Calculated properties

* rhombohedral Bi1 In1 S3 (R3m), lattice fixed to that of BiInSe<sub>3</sub>: HISS+SOC computed VBM–CBM gap 1.57 eV; vs observed: Bi1 In1 S3 (Pnma): band gap = 1.3 eV (film, 500 nm, optical absorption)
* monoclinic C2 O4 Pb1 (C2/c), (010) plane strained biaxially by +1.6%: r2SCAN+rVV10 elastic strain energy 1.054 meV atom⁻¹, mean biaxial stress (tension positive) 1.016 GPa
* orthorhombic Mn3 Zn11 (Immm), (001) plane strained biaxially by -2%: PBEsol maximum first-shell Zn–neighbour separation r<sub>max</sub> 2.813 angstrom, perpendicular strain ε<sub>⊥</sub> along the (001) normal 1.192 %
* orthorhombic Br1 F3 K2 Pd1 (Amm2): B1WC computed VBM–CBM gap 2.49 eV